Simulation summary

## HfZrIn (I4mm, #107)
HSE results
calculated VBM–CBM gap: 0.00 eV

## Ca2PtSe (R-3m, #166), lattice parameters set to Ba2PtSe values
vdW-DF-cx results
calculated VBM–CBM gap: 0.92 eV

## BSi2P (I-42d, #122), P = 8 GPa
HSE results
calculated VBM–CBM gap: 0.82 eV

## ζ′-Au5Sn, +1.5% uniaxial deformation along [0001], cell otherwise fixed
HSE results
calculated VBM–CBM gap: 0.00 eV
measured: unstrained Au5Sn (R32): band gap = 0 eV (a metal, no gap)

## MgGa2SnAs4 (I-42m, #121)
GGA-PBEsol results
calculated VBM–CBM gap: 0.30 eV

## Ag2CdSiSe4 (I-42m, #121)
HSE results
calculated VBM–CBM gap: 1.35 eV

## Ba2GeAl (R3m, #160)
vdW-DF3-opt2 results
calculated VBM–CBM gap: 0.00 eV

## MgAg2GeSe4 (I-42m, #121)
HSE results
calculated VBM–CBM gap: 1.19 eV

## MgZrRu4 (F-43m)
HSE results
calculated VBM–CBM gap: 0.00 eV

## WV2SiC4 (P3m1, #156)
HSE results
calculated VBM–CBM gap: 0.00 eV

## ordered ScRhTe0.5S0.5 (P-4m2, #115)
HSE12 results
calculated VBM–CBM gap: 0.63 eV

## HgBeZn2S2Se2 (P2, #3), [001]–[010] shear strain: +4.5%
GLLB-SC results
calculated VBM–CBM gap: 2.06 eV

## La2Zn2AlGa (Cm)
HSE results
calculated VBM–CBM gap: 0.00 eV

## Sc2AlN3 (I4/mmm), +1% biaxial strain in the (001) plane
PBE0 results
calculated VBM–CBM gap: 2.04 eV

## VMo2AlC2 (P63/mmc, #194), lattice parameters set to TiMo2AlC2 values
HSE results
calculated VBM–CBM gap: 0.00 eV

## Sr3In2SnGe (Imm2, #44)
BLYP results
calculated VBM–CBM gap: 0.00 eV

## La3LuS6 (P3m1)
HSE results
calculated VBM–CBM gap: 2.97 eV

## Sc2Co3Ga (R-3m, #166), uniaxial strain ∥ [1-100]: +0.5%
HSE results
calculated VBM–CBM gap: 0.00 eV

## AgAlS2 (R-3m, #166), uniaxial strain ∥ [1-100]: -3.6%
r²SCAN results
calculated VBM–CBM gap: 1.94 eV
measured: unstrained AgAlS2 (I-42d): band gap = 3.13 eV (single crystal, room-temperature gap)

## Cu3AsTe2Se2 (C2), +1% uniaxial strain along [001]
HSEsol+SOC results
calculated VBM–CBM gap: 0.00 eV

## Cs2CaS2 (Ibam, #72), lattice parameters set to Cs2CaSe2 values
HSE results
calculated VBM–CBM gap: 3.15 eV

## Hf2RuNi (P4/mmm, #123)
HSE results
calculated VBM–CBM gap: 0.00 eV

## LiSnAs (R-3m, #166)
r2SCAN+rVV10 results
calculated VBM–CBM gap: 0.00 eV

## Ag4S3O3 (P1, #1)
r2SCANh results
remark: doubtful
calculated VBM–CBM gap: 0.82 eV

## Sr2Mg3O5 (Immm, #71), uniaxial strain ∥ [001]: +0.8%
r²SCAN results
calculated VBM–CBM gap: 2.44 eV

## BaGa2B2O7 (R32, #155), lattice parameters set to SrGa2B2O7 values
HSE results
calculated VBM–CBM gap: 5.96 eV

## AsSe2S3F (P1)
GW (G₀W₀@r2SCAN) results
calculated VBM–CBM gap: 1.90 eV

## AgCu5 (P4/mmm, #123), uniaxial strain ∥ [110]: -0.75%
HSE results
calculated VBM–CBM gap: 0.00 eV

## ScPd2Zn3 (P6/mmm, #191)
HSE results
calculated VBM–CBM gap: 0.00 eV

## Tl2PBi (I-42d)
r2SCAN+SOC results
calculated VBM–CBM gap: 0.00 eV

## stannite-type Cu2ZnSiTe4, (100) plane strained biaxially by +1.2%
HSE results
calculated VBM–CBM gap: 1.07 eV
measured: unstrained Cu2ZnSiTe4 (tetragonal, I-42m): band gap = 1.47 eV

## ordered In0.25Al0.75Sb0.25As0.75 (Pm, #6)
DFT-LDA results
calculated VBM–CBM gap: 0.52 eV